Compound & Space group & Case & Functional & Remark & Static permittivity & observed \\
\hline
WMoS4 & P-6m2 & +2.4% uniaxial strain along [11-20] & PBE+D3(BJ) & - & 12.4 & - \\
ordered In0.25Sc0.5Al0.25N & P2/m, no. 10 & - & GGA-PBE & - & 63.1 & - \\
HfSiO4 & I41/amd & +1.5% shear strain between [110] and [001] & GGA-PBEsol & - & 11.8 & unstrained HfSiO4 (I41/amd): static permittivity 9.71 (powder, LCR meter at 1 MHz) \\
AlGa2N3 & R3, no. 146 & -1.2% biaxial strain in the (0001) plane & GGA-PBE & - & 9.8 & - \\
Sr2AlTaO6 & I4/m & - & GGA-PBEsol & - & 24.8 & SrAl0.5Ta0.5O3 (alloy, cubic perovskite, Fm-3m): static permittivity 11.8 (90 K, at 10 kHz) \\
beta-H2CdO2 & - & -1% uniaxial strain along [0001] & r2SCAN+D3(BJ)-ATM & - & 7.6 & - \\
Zn3SSe2 & P3m1 & -0.5% uniaxial strain along [1-100] & GGA-PBEsol & - & 9.9 & - \\
Cu2WS4 & P-42m & - & PBE+D3(BJ) & - & 6.8 & - \\
BaLiP & P-62m, no. 189 & +2.4% biaxial strain in the (0001) plane & GGA-PBEsol & doubtful & 28.7 & - \\
InScYN3 & P3m1, no. 156 & - & GGA-PBEsol & - & 45.4 & - \\
beta-gallium oxide & C2/m, no. 12 & - & GGA-PBEsol & - & 11.8 & static permittivity 10 (β, monoclinic) \\
α-aluminum phosphate & - & - & GGA-PBEsol & - & 4.6 & static permittivity 4.6 (single crystal, along a, clamped (constant strain)) \\
GeSiN2O & P2_1, no. 4 & - & GGA-PBE & - & 6.9 & - \\
rutile titanium dioxide & - & -1% biaxial strain in the (001) plane & r²SCAN & - & 286.9 & unstrained TiO2 (rutile, P42/mnm): static permittivity 104 \\
CdGaAlSe4 & I-4 & - & GGA-PBEsol & - & 10.0 & - \\
ordered AlP0.5As0.5 & R3m, no. 160 & +2.4% biaxial strain in the (0001) plane, other dimensions held & GGA-PBE & - & 11.4 & - \\
zincblende zinc oxide & - & -4.5% biaxial strain in the (110) plane & GGA-PBEsol & doubtful & 10.7 & unstrained ZnO (wurtzite, P63mc): static permittivity 8.5 (298 K) \\
zincblende cadmium sulfide & F-43m, no. 216 & +3% biaxial strain in the (001) plane & r2SCAN+D4 & - & 9.2 & unstrained CdS (wurtzite, P63mc): static permittivity 10 (300 K) \\
wurtzite zinc sulfide & P6_3mc, no. 186 & started as wurtzite & r²SCAN & - & 8.4 & ZnS (F-43m): static permittivity 8.32 (experimental value quoted from earlier work) \\
SnSrLi2S4 & I-42m, no. 121 & at 3 GPa & GGA-PBEsol & - & 10.2 & - \\
Cs3As & Fm-3m & at 2 GPa & r2SCAN+D3(BJ)-ATM & - & 16.7 & - \\
ZnSiN2 (zinc silicon nitride) & R3m, no. 160 & - & GGA-PBEsol & doubtful & 10.8 & - \\
Ni3Rb2S4 & Fmmm, no. 69 & -2.25% uniaxial strain along [010] & GGA-PBEsol & doubtful & 10.1 & - \\
tetragonal ZrOS & P4/nmm & +1.5% biaxial strain in the (001) plane, other dimensions held & GGA-PBE & doubtful & 25.6 & - \\